Computed values

Bi1 I6 Y1 (R3), sheet, 1 layer | LDA | calculated smallest direct gap 2.981 eV
In3Ga2As5 (Imm2), (100) surface, 4.2 Å film | WC | calculated smallest direct gap 1.607 eV
NaCl-type gallium nitride(001), 12.7 Å film | HSE06@PBE | calculated smallest direct gap 2.743 eV; vs measured: bulk GaN (P63mc): band gap = 3.39 eV (300 K)
InGaAl2P4 (P3m1) | PBEsol | calculated smallest direct gap 1.067 eV
F4 Pb1 Sr1 (R-3m) | PBE | calculated smallest direct gap 5.013 eV
MgHg2S3 (P3m1), (11-20) surface, 4.1 Å film | HSE06@PBE | calculated smallest direct gap 2.753 eV
Ge2 S5 Sc2 (P-3m1) | LDA (VWN) | calculated smallest direct gap 0.864 eV
As1 Ga3 P2(100) (Cmc21), 5.8 Å film | PBEsol | calculated smallest direct gap 1.417 eV
NaBiS2 (Fdd2) | r2SCAN | calculated smallest direct gap 1.583 eV; vs measured: NaBiS2 (alloy, Fm-3m): band gap = 1.4 eV (nanostructure, optical absorption)
Ba1 Cd2 Sb2(10-11) (P-3m1), 7.3 Å film | LDA | calculated smallest direct gap 0.949 eV
As1 I1 Ti1 (P3m1), sheet, 2 layers | HSEsol | calculated smallest direct gap 0.751 eV
HfSnO4 (Cmmm) | HSE06 | calculated smallest direct gap 3.829 eV
InAlSb2 (P3m1), (11-20) surface, 6.7 Å film | revPBE | calculated smallest direct gap 1.018 eV
ordered Hf0.5Zr0.5S2 (C2/m), sheet, 1 layer | r2SCAN+D3(BJ) | calculated smallest direct gap 1.544 eV
6R-lead iodide, sheet, 3 layers | PBE+D3(BJ) | calculated smallest direct gap 2.361 eV; vs measured: PbI2 (P63mc): optical gap = 2.58 eV (nanostructure, 3 layers, 3 nm, 4 K, exciton photoluminescence peak wavelength)
titanium dioxide (TiO2) (P3221), (10-11) face, 7.8 Å film | HSE06 | calculated smallest direct gap 5.217 eV; vs measured: bulk TiO2 (anatase, I41/amd): smallest direct gap = 3.5 eV
titanium orthosilicate (TiSiO4) (Cmmm) | HSE06 | calculated smallest direct gap 2.669 eV
sodium lanthanum oxide (NaLaO2) (I41/amd), (110) face, 6.8 Å film | PBE+rVV10L | calculated smallest direct gap 1.927 eV
Pt1 S2 Se2 Sn1 (Pm) | HSE06 | calculated smallest direct gap 1.121 eV
ordered Ge0.25Si0.75(11-20) (R3m), 5.8 Å film, hydrogen-capped | HSE06@PBE | calculated smallest direct gap 2.139 eV
YAgTe2 (P-421m), (100) surface, 13.8 Å film | LDA | calculated smallest direct gap 0.818 eV
silver diphosphide (AgP2) (P21/c), (100) face, 11.3 Å film | HSE06+D3(BJ) | calculated smallest direct gap 1.761 eV
Nb1 O5 V1 (Cm) | HSE06 | calculated smallest direct gap 3.554 eV
CaSnF2I2 (P4mm) | GLLB-SC | calculated smallest direct gap 3.770 eV